Calculated properties

formula; symmetry; case; method; remark; valence band maximum below the vacuum level [eV]; expt.
hexagonal CdS; -; (101̄0)-oriented surface, 10.7-Å-thick slab; DFT-PBE; -; 5.9; CdS (P63mc): ionisation energy = 7.21 eV
chalcopyrite MgSiN₂; -; (110)-oriented surface, 8.1-Å-thick slab; HSE06@PBE; -; 6.2; -
Ta2O5; Cmmm; (010) surface, 6.5 Å film; DFT-r2SCAN; -; 5.9; -
monoclinic LiCuO₂; C2/m; (100)-oriented surface, 12.5-Å-thick slab; HSEsol; doubtful: the step to a band edge, which was taken from another method's bands, may not hold here; 7.7; -
monoclinic CdAl₂SnSb₄; Cm; (010)-oriented surface, 11.2-Å-thick slab; DFT-PBEsol; -; 4.7; -
monoclinic ordered Hf₀.₅Zr₀.₅O₂; P2₁/m; (010)-oriented surface, 7.1-Å-thick slab; DFT-PBE; -; 5.9; -
Sn2MgO3; Cmme; sheet, 1 layer; rev-vdW-DF2; -; 5.0; -
Cd2SeTe; P3m1; (11-20) surface, 4.5 Å film; MS2; -; 5.9; -
chalcopyrite AgGaSe2; I-42d; (110) surface, 8.4 Å film; DFT-PBEsol; -; 5.7; -
tetragonal ordered In₀.₅Al₀.₅P; P4̄m2; (100)-oriented surface, 18.0-Å-thick slab; DFT-r2SCAN; -; 5.5; -
3R-MoS₂; R3m; two-dimensional crystal, N = 2 layers; PBE0@PBE; doubtful; 5.9; MoS2 (2H monolayer, P63/mmc): ionisation energy = 6.02 eV (monolayer, UPS)
chalcopyrite CuGaSe₂; -; (110)-oriented surface, 5.9-Å-thick slab; DFT-PBE; -; 5.3; -
rhombohedral GeBiSbTe₄; R3m; two-dimensional crystal, number of layers: 1; DFT-HSE06; doubtful; 4.8; -
NaLiV2O6; C2/c; (001) surface, 5.4 Å film; DFT-PBEsol; -; 7.1; -
3R-MoSSe; R3m; sheet, 3 layers; rVV10; doubtful; 4.2; -
trigonal MgCd₂PAs; P3m1; (112̄0)-oriented surface, 8.4-Å-thick slab; HSE06@PBE; -; 4.7; -